PBEsol run on MgWS₄ (P2/c) (remark: without LO-TO splitting) finished: top zone-centre optical mode = 448 cm^-1
r2SCAN run on La₂GeMoO₈ (I-4) (remark: without LO-TO splitting) finished: top zone-centre optical mode = 901 cm^-1
PET-OMAD-S (machine-learned potential) run on ScTe (P-6m2) (remark: without LO-TO splitting) finished: top zone-centre optical mode = 226 cm^-1
PET-OMAD-S (machine-learned potential) run on Ru2AuAl3 (Cmmm) (remark: without LO-TO splitting) finished: top zone-centre optical mode = 348 cm^-1
vdW-DF2 run on antiperovskite Sr₃PbO (Pm-3m), -1% (110) biaxial strain (remark: without LO-TO splitting) finished: top zone-centre optical mode = 243 cm^-1
PBEsol run on Pd₆InSn (Fm-3m) (remark: without LO-TO splitting) finished: top zone-centre optical mode = 214 cm^-1
HSE06 run on gamma''-NbNi₃ (remark: without LO-TO splitting) finished: top zone-centre optical mode = 252 cm^-1
PBEsol run on ZnAl₂HfN₄ (I-42m) (remark: without LO-TO splitting) finished: top zone-centre optical mode = 736 cm^-1
PBEsol run on AgTaWMo (Cmm2) (remark: without LO-TO splitting) finished: top zone-centre optical mode = 214 cm^-1
HSE12s run on alpha-B (R-3m) (remark: without LO-TO splitting) finished: top zone-centre optical mode = 1225 cm^-1
PBEsol run on Ag₂ZnSnS₄ (I-4) (remark: without LO-TO splitting) finished: top zone-centre optical mode = 333 cm^-1
r2SCAN run on NaRuPb₂O₆ (R3) (remark: without LO-TO splitting) finished: top zone-centre optical mode = 604 cm^-1
r2SCAN run on LaAlGe (I4₁md), using the LaNiGe cell parameters (remark: without LO-TO splitting) finished: top zone-centre optical mode = 413 cm^-1 [expt.: unstrained LaAlGe (body-centred tetragonal, I41md): highest zone-centre phonon = 353 cm⁻¹ (single crystal, 300 K, polarised Raman)]
r2SCAN+D3(BJ) run on PtPdTe₃S (P3m1) (remark: without LO-TO splitting) finished: top zone-centre optical mode = 247 cm^-1
r2SCAN+D4 run on SrMg₂TeO₆ (R-3), at a pressure of 2.5 GPa (remark: without LO-TO splitting) finished: top zone-centre optical mode = 771 cm^-1
vdW-DF3-opt2 run on CuInSSe (I2₁2₁2₁), ε_[001] = -2.25%, uniaxial (remark: without LO-TO splitting) finished: top zone-centre optical mode = 290 cm^-1
r2SCAN run on NiCu₃Ag₂ (P-3m1) (remark: without LO-TO splitting) finished: top zone-centre optical mode = 269 cm^-1
PBEsol run on CdPtNiZn (I-4m2) (remark: without LO-TO splitting) finished: top zone-centre optical mode = 211 cm^-1
r2SCAN run on Zr₆Ta₃Ir₂Rh (Cmmm) (remark: without LO-TO splitting) finished: top zone-centre optical mode = 215 cm^-1
HSE06 run on CsKOsO₄ (I-4) (remark: without LO-TO splitting) finished: top zone-centre optical mode = 925 cm^-1
PBEsol run on Bi2O2Te (I4/mmm), -0.8% biaxial strain in the (001) plane (remark: without LO-TO splitting) finished: top zone-centre optical mode = 404 cm^-1
WC run on CsAg2I3 (Immm) (remark: without LO-TO splitting) finished: top zone-centre optical mode = 130 cm^-1
r2SCAN run on CaZnGa₂Al (I-4m2) (remark: without LO-TO splitting) finished: top zone-centre optical mode = 282 cm^-1
PBEsol run on InGaNSb (Pm), using the InGaNAs cell parameters (remark: without LO-TO splitting) finished: top zone-centre optical mode = 666 cm^-1